formula & symmetry & case & lab value & theory & remark & volume [Å³/atom] \\
\hline
AlBiS & #36 & -1% biaxial strain in the (001) plane & - & GGA-PBEsol & - & 26 \\
Mn2IrCo3Ga2 & P-4m2 & - & - & GGA-PBEsol & - & 12 \\
C10H10O4Te2 & #2 & at 1.5 GPa & - & rVV10 & doubtful: the cell isn't fully relaxed & 10 \\
InSbF6 & #148 & - & - & mBEEF & - & 17 \\
CdSc2S4 & #166 & - & - & PET-MAD-S 1.6+D3(BJ) (machine-learned potential) & - & 21 \\
TiPdHg2 & #123 & - & - & r²SCAN & not the ground state & 19 \\
Sr2Cr2O5 & #47 & no spin & - & GGA-PBEsol & - & 12 \\
Ir3Al & #140 & -1% biaxial strain in the (001) plane & - & GGA-PBEsol & - & 14 \\
Sr2Ca2Sb2Se & #139 & - & - & MS1 & - & 36 \\
CrMoB4 & #191 & - & - & r²SCAN & doubtful & 8 \\
MoNbAs3 & C2/m & -2.4% biaxial strain in the (100) plane & - & PET-OMAD-S (machine-learned potential) & - & 17 \\
TiPt2SSe5 & #8 & - & - & rev-vdW-DF2 & - & 21 \\
Ag5Al2 & #139 & at 7.5 GPa & - & HSE & - & 16 \\
TiMo3Se6Te2 & Imm2 & at 8 GPa & - & r2SCAN+D3(BJ) & - & 19 \\
Hg3Zn2Se5 & #8 & +3% uniaxial strain along [100] & - & vdW-DF2 & - & 31 \\
Heusler Ni2CuSn & - & - & volume 13.05 Å³/atom (diffraction) & CHGNet 0.3.0 (machine-learned potential) & - & 13 \\
D03 Cu3Sn & - & - & Cu3Sn (Cmcm): volume 14.29 Å³/atom (293 K, diffraction) & GGA-PBEsol & - & 14 \\
Al6N5As & R3 & +1% biaxial strain in the (0001) plane & - & GGA-PBEsol & - & 12 \\
CO2 & #64 & at 2 GPa & CO2 (Pa-3) at ambient pressure: volume 14.82 Å³/atom (150 K, diffraction) & optB86b-vdW & - & 12 \\
C7H8Se & #4 & - & - & HSE06+D3 & - & 11 \\
TiMo3 & Immm & - & - & r²SCAN & - & 16 \\
Sc2Nb2O7 & #227 & - & - & GGA-PBEsol & - & 11 \\
ScTaC2 & #59 & -1% uniaxial strain along [100] & - & SevenNet-0 (machine-learned potential) & - & 12 \\
Sn3GeO8 & #47 & -0.5% biaxial strain in the (010) plane & - & GGA-PBEsol & - & 11 \\
Ti3TaC3 & Cmcm & +1.6% biaxial strain in the (010) plane & - & PET-MAD-S 1.6 (machine-learned potential) & - & 12 \\
PtCd2Ag2 & #8 & - & - & r²SCAN & - & 18 \\
Hf2NiCu3AlGa & P3m1 & at 7.5 GPa & - & CHGNet 0.3.0 (machine-learned potential) & - & 14 \\
Pt4Ag3Sn & #139 & - & - & SG4 & - & 16 \\
TaRhCoPt & #47 & +1% uniaxial strain along [001] & - & SevenNet-0 (machine-learned potential) & - & 14 \\
C5H4O3 & P21/c & at 6 GPa & C5H4O3 (P21/c) at ambient pressure: volume 10.32 Å³/atom (293 K, diffraction) & MACE-MPA-0+D3(BJ) (machine-learned potential) & - & 8 \\
SnTe2 & P63mc & -2% biaxial strain in the (0001) plane & - & rev-vdW-DF2 & doubtful: it relaxed to a cell whose proportions differ from the given one's by over 8% & 31 \\
RbCuFeTe2 & I-4m2 & - & - & MACE-MPA-0 (machine-learned potential) & not the ground state & 28 \\